[HSE06] N2SnZn in R3m: computed energy band gap = 0.00 eV
[PET-OMAD-S (machine-learned potential)] BaSrHf2O6 in I-42m, +1% biaxial strain in the (110) plane: atomic volume = 14.1 Å³/atom
[rigid-ion Morse (force field)] MgO2Zn in Pmn21, (001) in-plane biaxial strain of +1%: strain energy per atom = 0.984 meV per atom, average of the two in-plane principal stresses (tension taken as positive) = 1.257 GPa
[r²SCAN] TaW in Cmmm: DOS near E_F (about ±0.2 eV) = 0.749 states/eV per atom, average v_F = 6.453 10⁵ m/s
[RPBE] zinc blende BrLi: atomic volume = 27.4 Å³/atom [experiment: BrLi (Fm-3m): volume 20.81 Å³/atom (diffraction)]
[WC] BaF6Ge in R-3m, (0001) in-plane biaxial strain of +2.4%: strain energy per atom = 4.956 meV per atom, average of the two in-plane principal stresses (tension taken as positive) = 2.154 GPa
[PBE] GeRu2Si in P21, -2.25% strain along the [010] axis, no transverse cell relaxation: average nearest-neighbor distance = 2.416 angstrom, shortest bond length from Ge to its first coordination sphere = 2.444 angstrom, distance from germanium to the furthest atom in its first coordination sphere = 3.034 angstrom
[PBEsol] MgN2SrZn in P2/c (remark: doubtful: it includes the strain energy of another functional's geometry): E_f = -0.60 eV atom⁻¹